Task: estimate the r²SCAN result for η-AuSn4 (Ccce) (-0.75% biaxial strain in the (010) plane).
Answer: cell parameter a 6.443 Å, cell length b 12.13 Å, cell length c 6.486 Å, crystallographic density D_x 8.803 g/cm³, mean nearest-neighbor separation 2.884 Å and distance from tin to the closest atom in its first coordination shell 2.884 Å
Experiment gives AuSn4 (Ccce) a = 6.547, b = 11.757, c = 6.496 Å (X-ray diffraction, on the paper's own axes). Experiment gives unstrained AuSn4 (Aea2) a density of 8.931 g/cm³ (297.8 K, specific gravity of alloy at this composition).

Q: What does PBE give for Li2CS3 (P63/mcm, hexagonal) (remark: without LO-TO splitting)?
A: The top zone-centre optical mode is 856 cm⁻¹.

Task: estimate the PBE result for In5PSb4 (R3m, rhombohedral).
Answer: mean atomic volume 34.4 Å3/atom

Q: What does PBEsol give for NiHf6Sb2 (P-62m, hexagonal) (-0.5% biaxial strain in the (0001) plane)?
A: The cell parameter a is 7.584 Å, the cell length c is 3.590 Å, the crystallographic density D_x is 12.75 g/cm³, the mean nearest-neighbor separation is 2.767 Å, the distance from nickel to the closest atom in its first coordination shell is 2.557 Å and the longest Ni–neighbour distance in the first coordination sphere is 2.557 Å.
In experiments on unstrained NiHf6Sb2 (P-62m), a = 7.656, c = 3.621 Å (single crystal, single-crystal X-ray diffraction).

Task: estimate the PBEsol result for C15 Ir2Sc (+1.6% biaxial strain in the (110) plane).
Answer: calculated E_g 0.00 eV
Measurements on unstrained Ir2Sc (Fd-3m) find a band gap of 0 eV (a metal, no gap).

Task: estimate the PBEsol result for vacancy-ordered double perovskite cesium hexaiodozirconate (-0.8% biaxial strain in the (001) plane).
Answer: crystallographic density D_x 4.894 g/cm³, mean nearest-neighbor separation 3.110 Å, distance from iodine to the closest atom in its first coordination shell 2.842 Å, longest I–neighbour distance in the first coordination sphere 2.850 Å and relative change in the (001) interplanar spacing 0.797 %

Task: estimate the PBE+U result for LiCuVO4 (Imma).
Answer: cell parameter a 5.711 Å, cell length b 5.801 Å and cell length c 9.085 Å
In the lab, LiCuVO4 (Imma) shows a = 5.648, b = 5.786, c = 8.694 Å (single crystal, 1.6 K, single-crystal neutron diffraction, on the paper's own axes).

Task: estimate the HSE06@PBE result for CsInCl2 (Cmcm) (+1.5% shear strain between [100] and [001]).
Answer: calculated minimum direct energy gap 2.667 eV

Q: What does PBEsol give for AlInN2 (P2/m) (P2/m order with 56% unlike pairs)?
A: The crystallographic density D_x is 6.723 g/cm³, the mean nearest-neighbor separation is 2.130 Å, the cell parameter a is 5.410 Å, the cell length b is 3.078 Å, the cell length c is 7.556 Å and the β (conventional cell) is 90.12 deg.

Task: estimate the optB88-vdW result for a 2D form of tungsten(IV) sulfide (WS2) (on the lattice of WSe2).
Answer: lowest zone-center optical phonon frequency (negative if imaginary) 268.2 cm⁻¹

Task: estimate the PBE+D3(BJ) result for Ag2HgBi (F-43m) (remark: without LO-TO splitting).
Answer: top zone-centre optical mode 83 cm⁻¹

Q: What does AM05 give for elemental tantalum (Ta) (Im-3m, cubic) (at 5 GPa)?
A: The mean atomic volume is 17.2 Å3/atom.
Experimentally, Ta (Im-3m) at ambient pressure has a volume of 18.01 Å³/atom (diffraction).

Q: What does PET-OMat-S (machine-learned potential) give for MgY2NiAg (Cmmm) (+1.5% biaxial strain in the (100) plane)?
A: The strain-induced change in total energy is 2.803 meV atom⁻¹ and the average in-plane stress (σ_xx + σ_yy)/2 (tensile > 0) is 1.311 GPa.

Task: estimate the PET-MAD-S 1.6 (machine-learned potential) result for MoTiN2 (P3m1, trigonal).
Answer: heat of formation -1.14 eV/atom

Task: estimate the PBE+D3(BJ) result for AlGaN2 (Pm, monoclinic) (remark: doubtful: it includes the strain energy of another functional's geometry).
Answer: heat of formation -0.71 eV/atom

Task: estimate the PBEsol result for SnZnAc2 (Fm-3m, cubic) (-0.5% biaxial strain in the (001) plane) (remark: without LO-TO splitting).
Answer: top zone-centre optical mode 116 cm⁻¹